Computed values

DFT-r2SCAN predicts that NbWCP (No. 51) has a density ρ of 10.09 g/cm3, a mean NN distance of 2.260 Å, a lattice parameter a of 5.684 Å, a b of 3.191 Å, a lattice constant c of 5.802 Å and a mean bond length between the P site and its 6 nearest neighbours of 2.521 Å. Measurements on BaO (Fm-3m) find a density of 6.02 g/cm³ (halite type) and a = 5.53 Å (rock salt). DFT-r2SCAN predicts that rock-salt barium monoxide has a density ρ of 5.850 g/cm3, a mean NN distance of 2.792 Å, a lattice parameter a of 5.584 Å and a mean bond length between the O site and its 6 nearest neighbours of 2.792 Å. Experimentally, NbC (NaCl type, Fm-3m) has a density of 7.85 g/cm³ (X-ray density). DFT-PBE gives NbC (niobium monocarbide) (No. 194) a density ρ of 7.334 g/cm3, a mean NN distance of 2.285 Å, a lattice parameter a of 3.146 Å, a lattice constant c of 5.544 Å and a mean bond length between the Nb site and its 6 nearest neighbours of 2.285 Å. PBE+D3(BJ) gives AgGaSSe (No. 38) a density ρ of 5.944 g/cm3, a mean NN distance of 2.468 Å, a lattice parameter a of 3.591 Å, a b of 3.565 Å, a lattice constant c of 12.60 Å and a mean bond length between the Ag site and its 4 nearest neighbours of 2.545 Å. DFT-PBE gives HfZr3S8 (Amm2) a density ρ of 4.732 g/cm3, a mean NN distance of 2.546 Å, a lattice parameter a of 4.412 Å, a b of 8.799 Å, a lattice constant c of 12.81 Å and a mean bond length between the S site and its 2 nearest neighbours of 2.548 Å. Experimentally, SiO2 (P42/mnm) has a density of 4.29 g/cm³ (stishovite, quenched, zero pressure) and a = 4.177, c = 2.666 Å (single crystal, 297 K, single-crystal X-ray diffraction). DFT-PBEsol predicts that stishovite (SiO2) (P42/mnm) has a density ρ of 4.234 g/cm3, a mean NN distance of 1.765 Å, a lattice parameter a of 4.195 Å, a lattice constant c of 2.678 Å and a mean bond length between the Si site and its 6 nearest neighbours of 1.782 Å. DFT-PBEsol predicts that Fe3Co3Mg2C2 (P4mm) has a density ρ of 6.547 g/cm3, a mean NN distance of 2.023 Å, a lattice parameter a of 3.752 Å, a lattice constant c of 7.513 Å and a mean bond length between the Mg site and its 12 nearest neighbours of 2.654 Å. DFT-PBE predicts that La2MnVO6 (No. 225) (remark: not the ground state) has a density ρ of 6.616 g/cm3, a mean NN distance of 2.103 Å, a lattice parameter a of 7.838 Å and a mean bond length between the V site and its 6 nearest neighbours of 1.927 Å. DFT-PBE gives Ag2In (No. 194) a density ρ of 9.294 g/cm3, a mean NN distance of 2.833 Å, a lattice parameter a of 4.829 Å, a lattice constant c of 5.849 Å and a mean first-shell distance at the Ag site of 3.069 Å. PBE+D3(BJ) gives LiNb2O5 (No. 59) a density ρ of 4.611 g/cm3, a mean NN distance of 1.913 Å, a lattice parameter a of 4.062 Å, a b of 12.15 Å, a lattice constant c of 3.981 Å and a mean first-shell distance at the Nb site of 1.798 Å. DFT-PBEsol gives IrPdNi6Si8 (Pm) a density ρ of 7.263 g/cm3, a mean NN distance of 2.294 Å, a lattice parameter a of 5.209 Å, a b of 3.367 Å, a lattice constant c of 11.41 Å and a conventional unit-cell parameter β of 90.15 °. PBE+D3(BJ) gives NbSSe (No. 187) a density ρ of 5.679 g/cm3, a mean NN distance of 2.529 Å, a lattice parameter a of 3.359 Å, a lattice constant c of 12.21 Å and a mean bond length between the Nb site and its 6 nearest neighbours of 2.529 Å. DFT-PBEsol gives SrMgTi2O6 (No. 121) a density ρ of 4.607 g/cm3, a mean NN distance of 2.033 Å, a lattice parameter a of 5.322 Å, a lattice constant c of 7.728 Å and a mean bond length between the Mg site and its 8 nearest neighbours of 2.425 Å. DFT-PBE predicts that HfNbC2 (No. 166) has a density ρ of 10.35 g/cm3 and a mean NN distance of 2.268 Å. DFT-PBEsol gives ordered PbS0.4Se0.2Te0.4 (No. 160) a density ρ of 7.574 g/cm3, a mean NN distance of 2.846 Å, a lattice parameter a of 5.233 Å, a lattice constant c of 39.78 Å and a mean bond length between the Pb site and its 4 nearest neighbours of 2.985 Å. DFT-PBE predicts that Hf2Zr3S10 (I4/mmm) has a density ρ of 5.191 g/cm3, a mean NN distance of 2.699 Å, a lattice parameter a of 4.414 Å, a lattice constant c of 31.24 Å and a mean bond length between the S site and its 4 nearest neighbours of 2.704 Å.